{"compound": "powellite (CaMoO4)", "system": "Na-on-Mo substitution, 1 of 4 replaced", "method": "r2SCAN meta-GGA", "M_tot per cell [μB]": 5, "largest on-site spin moment [μB]": 1.115}
{"compound": "TiIrGe", "space_group": "Pnma", "system": "(0 0 1) surface, 14.7-Å-thick slab", "method": "r²SCAN+SOC", "N(E) within ~0.2 eV of EF [states/eV per atom]": 0.645}
{"compound": "SrCa5Se6", "space_group": "C2/m", "system": "(0 1 0) surface, 18.9-Å-thick slab", "method": "r²SCAN+D3(BJ)", "ionization potential [eV]": 4.59}
{"compound": "RhPd5", "space_group": "Cmmm", "system": "(0 1 0) surface, 17.4-Å-thick slab", "method": "r2SCAN meta-GGA", "N(E) within ~0.2 eV of EF [states/eV per atom]": 1.932}
{"compound": "Ba3Al2Sn3", "space_group": "P21/m", "system": "neutral Sn vacancy defect (3-fold site), 32-site supercell", "method": "DFT (PBEsol)", "calculated E_LUMO − E_HOMO [eV]": 0.000}
{"compound": "ordered Sr0.5Ca0.5Si2", "space_group": "P-3m1", "system": "Cd-on-Ca substitution, 1 of 4 replaced", "method": "HSE06 hybrid DFT", "N(E) within ~0.4 eV of EF [states/eV per atom]": 0.155}
{"compound": "Sn7Si9", "space_group": "Cm", "system": "Al substituting for Si (site 3 of 9), 1 in 27", "method": "r2SCAN meta-GGA", "remark": "doubtful: it includes the strain energy of another functional's geometry", "substitution energy E_sub [eV]": 0.35}
{"compound": "V6Mo", "space_group": "R-3", "system": "(11-20) surface, 16.7-Å-thick slab", "method": "LDA (VWN)", "N(E) within ~0.2 eV of EF [states/eV per atom]": 1.500}
{"compound": "ordered CaIrGa0.5Al0.5", "space_group": "C2/c", "system": "Ru-on-Ir substitution, 1 of 8 replaced", "method": "r2SCAN meta-GGA", "N(E) within ~0.4 eV of EF [states/eV per atom]": 0.395}
{"compound": "RhZn2Al6", "space_group": "P31m", "system": "neutral Zn-on-Al antisite (13-fold site), 27-atom cell", "method": "r2SCAN meta-GGA", "N(E) within ~0.4 eV of EF [states/eV per atom]": 0.334}
{"compound": "HNiOF", "space_group": "R3m", "system": "Pd substituting for Ni, 1 in 7", "method": "DFT (PBEsol)", "remark": "doubtful: the run may have ended in a false, metastable or unconverged electronic or spin state", "substitution energy E_sub [eV]": 1.91}
{"compound": "ZrCoSi", "space_group": "P21/m", "system": "(0 1 0) surface, 3.8-Å-thick slab", "method": "SG4", "workfunction [eV]": 3.15}
{"compound": "InGa4AlSb6", "space_group": "Cm", "system": "(0 1 0) surface, 19.6-Å-thick slab", "method": "HSE06 hybrid DFT", "calculated minimum vertical band gap [eV]": 1.304}
{"compound": "VPt3S2Se6", "system": "Rh-on-Pt substitution (site 3 of 3) in a sheet, 16.7% Rh doping", "method": "r²SCAN+rVV10", "M_tot per cell [μB]": 1, "largest on-site spin moment [μB]": 1.149}
{"compound": "LaZnPS", "space_group": "R-3m", "system": "(11-20) surface, 4.3 Å film", "method": "r2SCAN meta-GGA", "calculated minimum vertical band gap [eV]": 2.087}
{"compound": "LaCrP2O8", "space_group": "P-3", "system": "neutral H interstitial defect, 36-atom host supercell, chemical potentials taken from the elemental phases", "method": "r2SCAN meta-GGA", "formation energy E_f [eV]": 2.03}
{"compound": "ordered Ti0.5Zr0.5S2", "space_group": "C2/c", "method": "r²SCAN+D3(BJ)", "photon energy at which the absorption coefficient reaches 10 μm⁻¹ [eV]": 1.347, "R(589 nm) [%]": 42.26, "n(589 nm)": 3.853, "extinction coefficient at 589 nm": 1.772, "n(193 nm)": 1.883, "extinction coefficient at 193 nm": 1.781}
{"compound": "Sc3Cu6Ga5", "space_group": "C2/m", "system": "neutral Sc interstitial, 28-atom cell", "method": "r²SCAN+SOC", "N(E) within ~0.4 eV of EF [states/eV per atom]": 0.422}
{"compound": "In2GaN3", "space_group": "P31m", "system": "neutral In vacancy (site 2 of 2), 36-atom cell", "method": "r2SCAN meta-GGA", "average outward displacement of the defect's nearest neighbors [Å]": 0.312, "greatest distance moved by any host atom [Å]": 0.349}
{"compound": "TaMnB4", "space_group": "P6/mmm", "system": "Cu-on-Mn substitution, 1 of 8 replaced", "method": "DFT (PBEsol)", "substitution energy E_sub [eV]": 2.19}
{"compound": "Ba2Co3O5", "space_group": "Immm", "method": "rigid-ion Morse (force field)", "remark": "doubtful: it relaxed to a cell whose proportions differ from the given one's by over 8%", "B0 [GPa]": 94}
{"compound": "Cu4In4SeS7", "space_group": "Imm2", "method": "r2SCAN meta-GGA", "photon energy at which the absorption coefficient reaches 10 μm⁻¹ [eV]": 1.849, "R(589 nm) [%]": 25.93, "n(589 nm)": 2.908, "extinction coefficient at 589 nm": 0.658, "n(193 nm)": 1.956, "extinction coefficient at 193 nm": 1.949}
{"compound": "B-V2O5", "space_group": "C2/c", "system": "N substituting for O (site 1 of 3), 5% N", "method": "r2SCAN meta-GGA", "M_tot per cell [μB]": 1, "largest on-site spin moment [μB]": 0.706}
{"compound": "Zr5NiZn4", "space_group": "P4/mmm", "method": "DFT-LDA", "calculated band gap [eV]": 0.00}
{"compound": "La3Co2Ga3", "space_group": "C2/m", "system": "(0 1 0) surface, 10.9-Å-thick slab", "method": "HSE06 hybrid DFT", "remark": "doubtful: it includes the strain energy of another functional's geometry", "surface energy [J/m²]": 1.32}
{"compound": "CdI2-type SiS2", "system": "Mg-on-Si substitution, 4.17% Mg doping", "method": "r²SCAN+rVV10", "calculated largest eigenvalue gap in the neighborhood of the Fermi level [eV]": 1.437, "calculated E_LUMO − E_HOMO [eV]": 0.000}
{"compound": "PdCr2Te4", "space_group": "I41/amd", "system": "neutral antisite Pd on the Te sublattice, 28-site supercell", "method": "PBEsol+DMFT", "max. long-lived d moment (PM state) [μB]": 3.498, "max. instantaneous d moment [μB]": 3.702}
{"compound": "MgZn2Se2Te", "space_group": "Imm2", "method": "HSE06 hybrid DFT", "calculated largest eigenvalue gap in the neighborhood of the Fermi level [eV]": 2.140, "calculated E_LUMO − E_HOMO [eV]": 2.140}
{"compound": "Ti2Ag", "space_group": "I4/mmm", "system": "Au substituting for Ti, 1 in 18", "method": "HSE06 hybrid DFT", "N(E) within ~0.4 eV of EF [states/eV per atom]": 0.477}
{"compound": "HfAgZn", "system": "(10-10)-oriented slab, film thickness ~13 Å, plane indexed on the ordered lattice, Cd replacing the outermost Ag atoms", "method": "optB88-vdW", "N(E) within ~0.2 eV of EF [states/eV per atom]": 0.783}
{"compound": "GdCu4In", "space_group": "F-43m", "measured": "ordered moment 6.9 μB (for Gd, 2 K, hot-neutron powder diffraction)", "method": "PBEsol+SOC", "largest on-site spin moment [μB]": 6.744, "highest atom-resolved orbital moment mL in absolute value [μB]": 0.049}
{"compound": "MnReAl", "space_group": "I4mm", "method": "rSCAN", "remark": "doubtful: it includes the strain energy of another functional's geometry", "mixing energy relative to Mn2Al and Re2Al in the I4/mmm structure [meV/atom]": 3.206}